{"compound": "Sr2BC2N2(CN)", "space_group": "Cm", "method": "DFT-r2SCAN", "computed band gap E_g [eV]": 0.7}
{"compound": "LaPdBi", "space_group": "F-43m", "method": "DFT-PBE", "computed band gap E_g [eV]": 0.2, "experiment": "band gap = 0.05 eV (polycrystal, thermal activation of resistivity above room temperature)"}
{"compound": "F3Tl2", "space_group": "P21/c", "method": "r²SCAN+rVV10", "atomic volume [Å³ per atom]": 20}
{"compound": "Ce6ThY", "space_group": "I4mm", "system": "NM calculation", "method": "DFT-r2SCAN", "heat of formation [eV/atom]": 0.1}
{"compound": "K5Ni2O6", "space_group": "C2/m", "method": "DFT-r2SCAN", "computed band gap E_g [eV]": 0.1}
{"compound": "CuNd2O4", "space_group": "Cmce", "method": "DFT-r2SCAN", "crystal density [g/cm^3]": 7.55, "formation energy ΔE_cp relative to the most competing phases [meV/atom]": 47, "experiment": "CuNd2O4 (tetragonal, I4/mmm): density = 7.3 g/cm³"}
{"compound": "B4EuRe4", "space_group": "P42212", "method": "DFT-PBE", "net magnetic moment μ [μB/atom]": 0.7}
{"compound": "LiNa5Sb2", "space_group": "P-4m2", "method": "DFT-r2SCAN", "computed band gap E_g [eV]": 1.2}